Simulation summary

ZrSe2, two-dimensional structure; PBE; theoretical electronic band gap: 0.38 eV
ZrSc2PbO6 in R32, no. 155; HSEsol; theoretical electronic band gap: 3.45 eV
SnZrCaPbO6 in F-43m, no. 216; rSCAN; theoretical electronic band gap: 3.78 eV
HfSSe in P3m1, no. 156, applied [0001]–[1-100] shear of +1.5%; HSE06@PBE; theoretical electronic band gap: 1.32 eV
Si3Ge5 in P-43m, no. 215, under biaxial strain of +1% in the (001) plane; PBE0@PBE; theoretical electronic band gap: 1.29 eV
Sn2S2SeTe in P3m1, +1% biaxial strain in the (0001) plane; r2SCAN+rVV10; theoretical electronic band gap: 0.00 eV
TiO2-II in Pbcn; LDA+U; theoretical electronic band gap: 2.82 eV; vs measured: TiO2 (Pbcn): band gap 3.18 eV (powder, nanostructure, valence-loss EELS and UV-VIS diffuse reflectance)
Ge2Si in Cmcm; rVV10; theoretical electronic band gap: 0.00 eV
C3Si in P3m1, +2.4% shear strain between [0001] and [1-100]; PBEsol; theoretical electronic band gap: 0.98 eV
ZrHf3O8 in P-42m, no. 111, under biaxial strain of +1% in the (001) plane; PBE0@PBE; theoretical electronic band gap: 6.94 eV
Pb6SSe5 in C2/m; WC; theoretical electronic band gap: 0.34 eV
ZnMg2O3 in P-6m2, no. 187, +2.4% uniaxial deformation along [1-100]; HSE06@PBE; theoretical electronic band gap: 3.49 eV